Simulation summary

According to r²SCAN, the (131) surface of CsBaSiTe3 [C2/m] has a γ_surf of 0.26 J/m^2.

According to r²SCAN, the (103) Y3InS surface [Pnma] (remark: on (103), next to Y) has a r2SCAN H2* dissociation barrier of 0.13 eV, a r2SCAN dissociative adsorption energy of H2 (adjacent fragments) of -2.32 eV and a DFT-r2SCAN transition-state energy for bond cleavage in H2 of -0.08 eV.

According to r²SCAN, CaSe [P6_3/mmc] has a volumetric mass density of 3.75 g/cm^3, a ΔE vs. competing phases of 77 meV/atom and a cohesive energy per atom of 4.55 eV atom⁻¹. Experiment gives CaSe (B1, Fm-3m) a density of 3.77 g/cm³. Experiment gives CaSe (Fm-3m) a cohesive energy of 776 kJ/mol (heats of formation).

According to r²SCAN, Hf7Rh2B11 [Pmmm] has a magnetic moment per atom of 0.00 Bohr magnetons per atom.

According to r2SCANh, Bi3HfTiTa11O36 [P1] has a formation energy per atom of -2.90 eV atom⁻¹.

At the r2SCANh level, Mn11GaGe11O33(BO3) [P1] shows a mean atomic volume of 11.5 Å³ per atom.

At the r²SCAN level, Li4Mg5Ta2O12 [C2] shows a bulk modulus of 131 GPa.

According to r²SCAN, Na7Bi3Nb4O21 [R3] has a bulk modulus of 76 GPa.

According to G0W0@r2SCAN, Ba3SrTi4O12 [I4mm] has a theoretical fundamental band gap from G₀W₀ of 3.55 eV.

At the r2SCAN+rVV10 level, Lu2SeS2 [Pbcn] shows a modulus of rigidity (G) of 32 GPa and a modulus of elasticity of 85 GPa.

At the r²SCAN level, CsYSc3Ru3Sn [I-4m2] shows a volumetric mass density of 6.04 g/cm^3, a ΔE vs. competing phases of 133 meV/atom, a cohesive energy per atom of 4.78 eV atom⁻¹ and a DOS at EF of 0.68 per eV per atom.

According to r²SCAN, L12 Hf3Al has a volumetric mass density of 11.58 g/cm^3, a ΔE vs. competing phases of 16 meV/atom, a cohesive energy per atom of 5.91 eV atom⁻¹ and a DOS at EF of 0.80 per eV per atom.

According to r²SCAN, BaNiP [Cmce] has a theoretical bandgap energy of 0.00 eV.

According to r²SCAN, the (20-1) surface of Cs6PtGa4S10 [C2/m] has a γ_surf of 0.14 J/m^2.

According to r²SCAN, Li2Sc2Hf3N6 [R-3m] has a modulus of rigidity (G) of 160 GPa and a modulus of elasticity of 378 GPa.

At the r²SCAN level, Pb3Ir3O11 [Pn-3] shows a mean atomic volume of 12.7 Å³ per atom.

At the r2SCAN+rVV10 level, simple hexagonal Sn shows a modulus of rigidity (G) of 28 GPa and a modulus of elasticity of 72 GPa. As measured, Sn (I41/amd) has a Young's modulus of 44.3 GPa (298 K). As measured, Sn (tetragonal, I41/amd) has a shear modulus of 18 GPa (298 K).

According to r²SCAN, beta-Ag2MoO4 has a mean atomic volume of 14.3 Å³ per atom. In the lab, it shows a volume of 14.45 Å³/atom (298 K, diffraction).

According to r²SCAN, Fe2Ga [Pnma] has a magnetic moment per atom of 1.67 Bohr magnetons per atom.

According to r2SCAN+U+rVV10, the (211) surface of TlCu2O4 [I41/a] has a γ_surf of 1.24 J/m^2.

At the r2SCAN+rVV10 level, Y6Al3O [Cmc2_1] shows a formation energy per atom of -0.87 eV atom⁻¹.

According to PBEsol, the (20-21) AlTi2TaN4 surface [P6_3/mmc] has a γ_surf of 2.17 J/m^2.

At the r²SCAN level, RaSi2S5 [I-42d] shows a formation energy per atom of -1.27 eV atom⁻¹.

According to the study of a defect in HSE06 (with r2SCAN's lattice and size correction), interstitial H in Ba3Hf2O7 [I4/mmm] has an EA − E_VBM of the defect (HSE06) of 3.35 eV, a depth of the deepest CTL from the closest band edge (HSE06 hybrid functional) of 1.86 eV, a Hi donor depth below the CBM, calculated with the HSE06 hybrid functional of 1.86 eV and a formation energy of interstitial H⁺ at the valence band maximum (HSE06, relative to H2 gas) of -1.76 eV.

At the HSE06 level, CsAs3O6 [P1] shows a formation energy per atom of -1.35 eV atom⁻¹.

At the r²SCAN level, Ti2CuO [P4/nmm] shows a bulk modulus of 187 GPa.

According to r²SCAN, Pt5Cd2AlSi7 [R3m] has a formation energy per atom of -0.52 eV atom⁻¹.

At the r²SCAN level, Ta2W2Co2PbSn [Cmcm] shows a mean atomic volume of 18.8 Å³ per atom.

According to r²SCAN, Mg22Ti6O27 [P2/m] has a formation energy per atom of -2.85 eV atom⁻¹.

According to r²SCAN, Pt3Hg2Bi2 [Cmcm] has a mean atomic volume of 24.1 Å³ per atom.

At the r²SCAN level, Lu2Si2O7 [P4_12_12] shows a modulus of rigidity (G) of 82 GPa and a modulus of elasticity of 212 GPa. When Lu2Si2O7 (beta (type C), C2/m) is measured, the Young's modulus is 198 GPa (ceramic, 300 K, nanoindentation).

According to HSE06, Ba2SrIn2O6 [C2/m] has a theoretical bandgap energy of 2.15 eV.